Calculated properties

Calculations on rhombohedral TlIO3 (R3m) with r²SCANh yield a ΔHf of -0.5 eV per atom. Experimentally, it has a formation enthalpy of -267.4 kJ/mol (298.15 K, evaluated thermochemical data). Calculations on YVO4 (P4/nbm) (no spin) with DFT-PBE yield a ΔHf of -2.9 eV per atom. Calculations on PbSbO2I (C2/m) with vdW-DF-cx yield a ΔHf of -1.2 eV per atom. Calculations on tetragonal Zr-Nb-Ga compound Zr2Nb7Ga (P4/mmm) with DFT-PBE yield a ΔHf of -0.1 eV per atom. Calculations on tetragonal chromium iron rhodium germanide CrFeRhGe (I-4m2) with DFT-r2SCAN yield a ΔHf of -0.1 eV per atom. With r²SCAN+rVV10, we obtain for cubic cesium vanadium bromide CsVBr3 (Pm-3m) a ΔHf of -1.6 eV per atom. With r²SCAN+rVV10, we obtain for CsMnFeTe3 (C2221) a ΔHf of -0.6 eV per atom. Calculations on LiGe2N3 (Cc) with DFT-r2SCAN yield a ΔHf of -0.4 eV per atom. Calculations on monoclinic Ce-Ru-Al compound CeRu5Al4 (C2/m) with DFT-PBE yield a ΔHf of -0.6 eV per atom. Calculations on cubic thallium silver copper fluoride Tl2AgCuF6 (Fm-3m) with r²SCAN+rVV10 yield a ΔHf of -1.8 eV per atom. With r²SCAN+rVV10, we obtain for monoclinic thallium sulfide TlS (C2) a ΔHf of -0.3 eV per atom. Experimentally, TlS (I4/mcm) has a formation enthalpy of -52.72 kJ/mol, or -0.2732 eV/atom (298 K). With DFT-r2SCAN, we obtain for tetragonal Ta-Ni-Rh-Ga compound Ta3Ni4Rh2Ga3 (I4/mmm) a ΔHf of -0.5 eV per atom. Calculations on cubic cesium potassium rhodium chloride Cs2KRhCl6 (Fm-3m) with DFT-PBE yield a ΔHf of -1.5 eV per atom. With DFT-r2SCAN, we obtain for orthorhombic strontium magnesium zinc silicide Sr2MgZnSi2 (Pmc21) a ΔHf of -0.4 eV per atom. With r²SCAN+rVV10, we obtain for tetragonal niobium nitride Nb4N5 (I4/m) a ΔHf of -1.3 eV per atom. With r²SCAN+rVV10, we obtain for monoclinic cobalt rhodium selenide CoRh2Se4 (Cm) a ΔHf of -0.4 eV per atom. Calculations on rhombohedral Ta9C8S2 (R-3m) with r²SCAN+rVV10 yield a ΔHf of -0.8 eV per atom. Calculations on triclinic GdTeI6 (P1) with DFT-r2SCAN yield a ΔHf of -0.8 eV per atom. With r²SCAN+rVV10, we obtain for CsNdZnTe3 (Cmcm) a ΔHf of -1.3 eV per atom. Calculations on tetragonal yttrium manganese silicide YMn2Si2 (I4/mmm) with DFT-r2SCAN yield a ΔHf of -0.6 eV per atom. Calculations on trigonal rubidium cadmium phosphide RbCdP7 (P-3) with DFT-r2SCAN yield a ΔHf of -0.3 eV per atom. With DFT-PBE, we obtain for cubic K-Rh-Hg compound KRhHg3 (Pm-3m) a ΔHf of -0.2 eV per atom. With DFT-r2SCAN, we obtain for rhombohedral calcium uranium oxide Ca3UO6 (R3) a ΔHf of -3.4 eV per atom. Experiment gives Ca3UO6 (phase not stated) a formation enthalpy of -3305.4 kJ/mol (298.15 K, solution calorimetry). With DFT-r2SCAN, we obtain for trigonal NiPO4 (P3121) a ΔHf of -1.7 eV per atom. Calculations on LiCoSn (F-43m) with DFT-PBE yield a ΔHf of 0.1 eV per atom. Calculations on orthorhombic ZrPSe (Immm) with DFT-r2SCAN yield a ΔHf of -1.3 eV per atom. Calculations on triclinic iron titanium oxide Fe3Ti5O12 (P1) with r²SCAN+U yield a ΔHf of -2.7 eV per atom. With DFT-r2SCAN, we obtain for cubic Yb-Mg-Al compound Yb4Mg3Al (Im-3m) a ΔHf of -0.2 eV per atom. With DFT-r2SCAN, we obtain for monoclinic rubidium silver fluoride RbAgF5 (P21) a ΔHf of -1.7 eV per atom. Calculations on Ca2YTaO6 (P21/c) with DFT-r2SCAN yield a ΔHf of -3.5 eV per atom. Calculations on orthorhombic KAsO2 (Pbcm) with DFT-r2SCAN yield a ΔHf of -1.7 eV per atom. With DFT-r2SCAN, we obtain for NiCoO4 (P2/m) a ΔHf of -0.9 eV per atom.